We ran optB88-vdW on AgCu2Al3 (C2, No. 5) and found that its calculated electronic band gap is 0.00 eV.

We ran EAM (force field) on a (0001)-oriented hcp rhenium surface (P63/mmc, No. 194) (11.1 Å thin film) and found that its surface energy is 2.25 J m-2.

We ran DFT-PBE on the (11-20) surface of O3-NaTiO2 (R-3m) (9.0 Å film) and found that its density of states N(E) averaged over approximately EF ± 0.2 eV is 0.320 states/eV per atom.

We ran DFT-PBE on ordered Ga0.5Al0.5Sb (R3m, No. 160) and found that its unit cell dimension a is 4.399 angstrom, its unit cell dimension c is 21.54 angstrom, its density is 4.696 g/cm3, its mean distance to the closest neighbouring atom is 2.692 angstrom and its smallest interatomic separation is 2.692 angstrom.

We ran r²SCAN+D3(BJ) on a two-dimensional structure of β-anhydrous magnesium chloride (P-3m1, No. 164) (4-layer) and found that its calculated direct gap Eg,dir is 6.585 eV. Experimentally, bulk MgCl2 (R-3m) has a band gap of 7.5 eV (estimated from Cl K X-ray emission and absorption spectra).

We ran DFT-r2SCAN on Fe_Ni in NiCu3 (Fm-3m, No. 225) (1 out of 8) and found that its density of states N(E) averaged over approximately EF ± 0.4 eV is 0.493 states/eV per atom, its spin polarization around the Fermi energy is -7.38 %, its net spin magnetic moment per cell is 2.238 Bohr magnetons and its maximum local spin moment is 3.005 Bohr magnetons.

When the (100) surface of HfSiSe (P4/nmm) (9.0 Å film) is calculated with revTPSS (remark: doubtful: it includes the strain energy of another functional's geometry), the surface energy is 1.78 J m-2.

When Co substituting for Ni in PtNiSi2 (Pmc21) (1 in 8) is calculated with DFT-PBE, the substitution energy is -0.28 eV.

When the (110) surface of chalcopyrite ZnGeAs2 (I-42d) (4.0 Å film) is calculated with MACE-MPA-0 (machine-learned potential), the surface energy is 0.50 J m-2.

We ran DFT-PBE on CoNi2Si4Ge2 (Imm2, No. 44) and found that its formation energy per atom is -0.30 eV/atom.

When neutral Al_i in In2GaAl2P5 (Cm, No. 8) (30-atom simulation cell) is calculated with DFT (LDA) (remark: doubtful), the net spin magnetic moment per cell is 0.000 Bohr magnetons and the maximum local spin moment is 0.000 Bohr magnetons.

We ran vdW-DF-C09 on a neutral Se vacancy in Na2SeO3 (P321) (36-atom cell) and found that its net spin magnetic moment per cell is 2 Bohr magnetons and its maximum local spin moment is 0.645 Bohr magnetons.

We ran PET-MAD-S 1.6 (machine-learned potential) on In2GaAlSb4 (I-42m, No. 121) and found that its B0 is 45 GPa.

We ran PET-OMat-S (machine-learned potential) on Ti5C2N3 (R-3m) and found that its B0 is 251 GPa.

When LaFeSi (P4/nmm, No. 129) is calculated with DFT-PBE, the density of states N(E) averaged over approximately EF ± 0.4 eV is 0.857 states/eV per atom.

When neutral Al_Sb in Al3As2Sb (I-4m2, No. 119) (54-atom simulation cell) is calculated with PBE+D3(BJ), the calculated largest spacing between adjacent energy levels near the Fermi level is 0.510 eV and the calculated HOMO-LUMO energy gap ΔEHL is 0.000 eV.

We ran DFT (LDA) on YFe2Si2 (I4/mmm, No. 139) (remark: doubtful) and found that its density of states N(E) averaged over approximately EF ± 0.4 eV is 0.833 states/eV per atom.

When KMgAs (P4/nmm, No. 129) is calculated with DFT (LDA), the volume is 25.2 Å3/atom.

We ran PET-OMat-S+D3(BJ) (machine-learned potential) on a (11-20)-oriented CaBe2As2 surface (P-3m1, No. 164) (3.9 Å thin film) and found that its surface energy is 0.88 J m-2.

When a (100)-oriented Si4C surface (I-4m2, No. 119) (7.0 Å thin film) is calculated with DFT-r2SCAN (remark: doubtful: the cells may differ in a second way, such as a distortion that only some of them made, so their differences needn't come from the stated change), the work function is 4.86 eV.

We ran AM05 on a (11-20) thin film of nickel monoarsenide (thickness ≈ 7 Å, Fe substituted for the outermost Ni) and found that its total magnetic moment per atom is 0.34 Bohr magnetons per atom.

When CoNiSi4 (R-3m, No. 166) is calculated with DFT-PBE, the formation energy per atom is -0.44 eV/atom.

When AlIn3N4 (P-43m) is calculated with GFN1-xTB (tight binding), the empirically predicted hardness HV is 5.138 GPa, the longitudinal sound velocity vl (polycrystalline) is 4.757 km s⁻¹, the shear sound speed (polycrystalline) is 2.475 km s⁻¹ and the θD from elastic constants is 327.4 K.

We ran revPBE on a (111)-oriented antifluorite disodium telluride surface (8.2 Å thin film) and found that its VBM depth below vacuum is 4.04 eV.